DFT results

Crystal, Symmetry, Functional, Result, measured
ScOBr, "P213, No. 198", HSE06, calculated smallest valence-to-conduction band separation at the same k-point 5.43 eV, -
Ca3AsP, "R3c, No. 161", HSE06, calculated smallest valence-to-conduction band separation at the same k-point 2.02 eV, -
ordered AlSb0.8P0.2, "P21, No. 4", r²SCAN+rVV10, calculated smallest valence-to-conduction band separation at the same k-point 1.74 eV, -
CsCuHfS3, Cmcm, HSE06, calculated smallest valence-to-conduction band separation at the same k-point 1.67 eV; calculated band-gap energy (incl. SOC) 1.67 eV, "band gap 1.7 eV (powder, diffuse reflectance)"
MgCdTeSe, "R3m, No. 160", HSE06, calculated smallest valence-to-conduction band separation at the same k-point 1.83 eV; calculated band-gap energy (incl. SOC) 1.53 eV, -
MgZnBeO3, Cmc21, r2SCAN, calculated smallest valence-to-conduction band separation at the same k-point 2.68 eV, -
Hg3IrO6, C2/c, HSE06, calculated smallest valence-to-conduction band separation at the same k-point 0.36 eV, -
LiBC2O6, "I-42d, No. 122", HSE06, calculated smallest valence-to-conduction band separation at the same k-point 7.17 eV, -
Mn2CrTeS2, "Ibam, No. 72", HSE06, calculated smallest valence-to-conduction band separation at the same k-point 2.32 eV, -
MgScCl4, "P2/m, No. 10", HSE06, calculated smallest valence-to-conduction band separation at the same k-point 1.66 eV, -
wurtzite LiBr, P63mc, HSE06, calculated smallest valence-to-conduction band separation at the same k-point 6.15 eV, LiBr (Fm-3m): band gap 7.6 eV
MgGeO2(OH)2, "Pm, No. 6", HSE06+D3, calculated smallest valence-to-conduction band separation at the same k-point 5.62 eV; ρ_calc 4.40 g cm⁻³; energy relative to competing phases 33 meV per atom, -
Cu(OH)Br, "P41212, No. 92", r²SCAN+rVV10, calculated smallest valence-to-conduction band separation at the same k-point 1.18 eV, -
BiPaS4, "Pmc21, No. 26", HSE06, calculated smallest valence-to-conduction band separation at the same k-point 1.47 eV, -
Ba2NiThO6, "P63/mmc, No. 194", HSE06, calculated smallest valence-to-conduction band separation at the same k-point 3.22 eV, -
BaB4O7, "Pmn21, No. 31", HSE06, calculated smallest valence-to-conduction band separation at the same k-point 9.10 eV, -